r2SCAN run on BaTiNiAs₂ (I-4m2), (100)-oriented surface, 6.0 Å film finished: vacuum work function = 3.7 eV
HSE06 run on Y₂Co₂Zn (Immm) finished: calculated E_gap = 0.0 eV
r2SCAN run on Ba₂ZrTiO₆ (Fm-3m) finished: lattice constant a = 8.190 angstrom
r2SCAN run on La8As4Sb3P (I4/mmm) finished: volume = 32 A^3/atom
r2SCANh run on CsCuZnSe₂ (Cmme), neutral Se antisite on the Cu site (Se_Cu), 30-atom cell (remark: doubtful: a hybrid seldom loses a moment, so this one has probably kept a false state from its start) finished: calculated widest DOS gap near the Fermi level EF = 2.477 eV, calculated E_gap (HOMO-LUMO) = 0.000 eV, total spin magnetic moment of the cell = 0.000 Bohr magnetons, largest atomic spin magnetic moment = 0.000 Bohr magnetons
LDA run on KTaO₃ (Pm-3m) finished: polycrystalline shear modulus in the Voigt-Reuss-Hill approximation = 139.3 GPa, Young's modulus E in the Hill approximation = 346.1 GPa, elastic stiffness constant C11 = 507.5 GPa, elastic stiffness constant C12 = 82.28 GPa, elastic stiffness constant C44 = 104.3 GPa, isotropic Poisson ratio (VRH) = 0.242 [experiment: shear modulus 124 GPa, Young's modulus 316 GPa, C11 393.6 GPa, C12 102.7 GPa (cubic perovskite, single crystal, Brillouin scattering), C44 109 GPa (cubic, single crystal, 298 K), Poisson's ratio 0.27]
PBEsol run on PtAg₃HgCu₃ (Pmmm) finished: density of electronic states g(E) within roughly 0.4 eV on either side of the Fermi level = 0.271 states/eV per atom, polycrystalline shear modulus in the Voigt-Reuss-Hill approximation = 44.84 GPa, Young's modulus E in the Hill approximation = 121.9 GPa, Γ-point frequency of the computational cell's topmost phonon branch = 197.4 cm⁻¹, isotropic Poisson ratio (VRH) = 0.359, longitudinal wave velocity of the polycrystalline aggregate = 4.017 km s⁻¹
HSE06 run on ZrSiO₄ (I4₁/amd) finished: polycrystalline shear modulus in the Voigt-Reuss-Hill approximation = 107.9 GPa, Young's modulus E in the Hill approximation = 279.7 GPa, elastic stiffness constant C11 = 420.2 GPa, elastic stiffness constant C12 = 66.32 GPa, elastic stiffness constant C13 = 155.9 GPa, elastic stiffness constant C33 = 492.2 GPa [experiment: shear modulus 109 GPa (zircon, single crystal, 298 K, isotropic average, nonmetamict), Young's modulus 207 GPa (zircon, ceramic, 5-15% porosity), C11 424.4 GPa (zircon), C12 75.3 GPa (zircon, 293 K, resonant ultrasound spectroscopy), C13 149.5 GPa (zircon, single crystal, set iii of three), C33 489.3 GPa (zircon, single crystal, 298 K, nonmetamict)]